At the PET-OMAD-S (machine-learned potential) level, K2PtCl6-type rubidium hexachlorotitanate (remark: without LO-TO splitting) shows a highest Γ-point phonon frequency of 326 cm-1.
At the MACE-MPA-0 (machine-learned potential) level, LaScAl₂O₆ [Imm2] (remark: without LO-TO splitting) shows a highest Γ-point phonon frequency of 726 cm-1.
At the DFT (PBE) level, Al₃PAs₂ [I-4m2] (remark: without LO-TO splitting) shows a highest Γ-point phonon frequency of 416 cm-1.
According to PBE+D3, vacancy-ordered double perovskite cesium tin(IV) iodide (-0.5% (110) biaxial strain) (remark: without LO-TO splitting) has a highest Γ-point phonon frequency of 145 cm-1.
According to PET-OMAD-S (machine-learned potential), CsRbClI [R3m] (remark: without LO-TO splitting) has a highest Γ-point phonon frequency of 102 cm-1.
At the MEAM (force field) level, Co3Pd [C2/m] (remark: without LO-TO splitting) shows a highest Γ-point phonon frequency of 324 cm-1.
According to GFN1-xTB (tight binding), γ-copper(I) bromide (-0.8% [110] uniaxial strain) (remark: without LO-TO splitting) has a highest Γ-point phonon frequency of 170 cm-1. As measured, unstrained CuBr (F-43m) has a highest zone-centre phonon of 138 cm⁻¹ (single crystal, 80 K, Raman).
At the r2SCAN meta-GGA level, TiAl [P4/nmm] (-0.5% uniaxial strain along [100]) (remark: without LO-TO splitting) shows a highest Γ-point phonon frequency of 293 cm-1.
According to MACE-MPA-0 (machine-learned potential), HfNb2TiO8 [Cmm2] (remark: without LO-TO splitting) has a highest Γ-point phonon frequency of 608 cm-1.
At the DFT (PBEsol) level, hcp scandium [P6₃/mmc] (remark: without LO-TO splitting) shows a highest Γ-point phonon frequency of 235 cm-1. In experiments on it, the highest zone-centre phonon is 230.5 cm⁻¹ (inelastic neutron scattering).
At the GFN1-xTB (tight binding) level, SnGe [C2/m] (remark: without LO-TO splitting) shows a highest Γ-point phonon frequency of 214 cm-1.
According to PET-OMat-S (machine-learned potential), TaTi₃O₈ [Cmmm] (remark: without LO-TO splitting) has a highest Γ-point phonon frequency of 731 cm-1.
According to DFT (PBE), Al₂NP [R3m] (-0.75% [0001] uniaxial strain) (remark: without LO-TO splitting) has a highest Γ-point phonon frequency of 640 cm-1.
According to PBE+D3(BJ), thenardite (Na2SO4) [Fddd] (remark: without LO-TO splitting) has a highest Γ-point phonon frequency of 1092 cm-1. Experimentally, it has a highest zone-centre phonon of 1154 cm⁻¹ (thenardite, Raman spectroscopy).
At the MACE-MPA-0 (machine-learned potential) level, Sc₂GaN₃ [Immm] (lattice parameters set to Sc₂InN₃ values) (remark: without LO-TO splitting) shows a highest Γ-point phonon frequency of 499 cm-1.
According to DFT (PBEsol), PbCdSeTe [P3m1] (remark: without LO-TO splitting) has a highest Γ-point phonon frequency of 170 cm-1.
At the DFT (PBEsol) level, ZrNbN2 [P-6m2] (+0.5% biaxial strain in the (0001) plane) (remark: without LO-TO splitting) shows a highest Γ-point phonon frequency of 647 cm-1.
At the PET-OMat-S+D3(BJ) (machine-learned potential) level, InGaTe₂ [P6₃mc] (remark: without LO-TO splitting) shows a highest Γ-point phonon frequency of 240 cm-1.
According to MACE-MPA-0 (machine-learned potential), Ni₅Au₂ [C2/m] (remark: without LO-TO splitting) has a highest Γ-point phonon frequency of 211 cm-1.
According to DFT (PBEsol), tetragonal lanthanum oxyfluoride (-1.2% [110] uniaxial strain) (remark: without LO-TO splitting) has a highest Γ-point phonon frequency of 491 cm-1.
According to DFT (PBE), CuInW₂O₈ [P2] (remark: without LO-TO splitting) has a highest Γ-point phonon frequency of 838 cm-1.
According to DFT-LDA, a two-dimensional crystal of indium(I) bromide (remark: without LO-TO splitting) has a highest Γ-point phonon frequency of 141 cm-1.
At the PET-MAD-S 1.6 (machine-learned potential) level, CsAu₃O₂ [P-3m1] (lattice parameters set to CsAg₃O₂ values) (remark: without LO-TO splitting) shows a highest Γ-point phonon frequency of 547 cm-1.
According to DFT (PBEsol), Cs2PdI6 [Fm-3m] (+2% uniaxial strain along [110]) (remark: without LO-TO splitting) has a highest Γ-point phonon frequency of 201 cm-1.
According to PET-OMAD-S (machine-learned potential), W3MoO12 [P4] (-3% biaxial strain in the (001) plane) (remark: without LO-TO splitting) has a highest Γ-point phonon frequency of 1057 cm-1.
At the PBE+D3(BJ) level, PbCdI4 [R-3m] (remark: without LO-TO splitting) shows a highest Γ-point phonon frequency of 136 cm-1.
At the PET-OMat-S (machine-learned potential) level, PbZrTe3 [P63/mmc] (remark: without LO-TO splitting) shows a highest Γ-point phonon frequency of 226 cm-1.
At the DFT-LDA level, TiSiC₂ [P3m1] (+2% (0001) biaxial strain) (remark: without LO-TO splitting) shows a highest Γ-point phonon frequency of 728 cm-1.
At the DFT (PBEsol) level, NbVN₂ [P-6] (remark: without LO-TO splitting) shows a highest Γ-point phonon frequency of 664 cm-1.
According to DFT (PBE), Na₂TaSbO₆ [R-3] (remark: without LO-TO splitting) has a highest Γ-point phonon frequency of 864 cm-1.
At the PET-OMAD-S (machine-learned potential) level, Cd4SSeTe2 [R3m] (remark: without LO-TO splitting) shows a highest Γ-point phonon frequency of 264 cm-1.
According to PET-OMat-S (machine-learned potential), CoNiSi4 [P4/mmm] (+2% uniaxial strain along [001], other dimensions held) (remark: without LO-TO splitting) has a highest Γ-point phonon frequency of 367 cm-1.